| compound | symmetry | system | method | atomic volume [A^3/atom] | experiment |
|---|---|---|---|---|---|
| AgCuS | Cmcm | at 20 GPa | GGA-PBEsol | 13 | AgCuS (Cmcm) at ambient pressure: volume 18.00 Å³/atom (diffraction) |
| HfZr3O8 | Amm2 | uniaxially strained by -1.5% along [001] | GGA-PBE | 11 | - |
| TlGaSeTe | P4/mbm | - | GGA-PBEsol | 27 | - |
| Sn2S3Se | P3m1 | - | optB88-vdW | 25 | - |
| MgHf2Zr | Pmm2 | - | GGA-PBEsol | 21 | - |
| WMoN2 | Pmm2 | ε_biax = +0.5% in the (010) plane | GGA-PBE | 10 | - |
| Hg2STe | Pmmn | - | GGA-PBEsol | 24 | - |
| Cs2IrCl3I3 | R3m | - | SevenNet-l3i5 (machine-learned potential) | 39 | - |
| PbSiGe2 | R3m | -1% uniaxial strain along [1-100] | PET-OMat-S (machine-learned potential) | 27 | - |
| fluorite-type PtIn2 | - | at p = 1 GPa | SevenNet-0 (machine-learned potential) | 22 | PtIn2 (Fm-3m) at ambient pressure: volume 21.48 Å³/atom (diffraction) |
| Ga5AlAs6 | Cm | ε_biax = -0.5% in the (001) plane | r²SCAN | 23 | - |
| CuAu-ordered GaAlN2 | - | ε_biax = -1.5% in the (110) plane | GGA-PBEsol | 11 | - |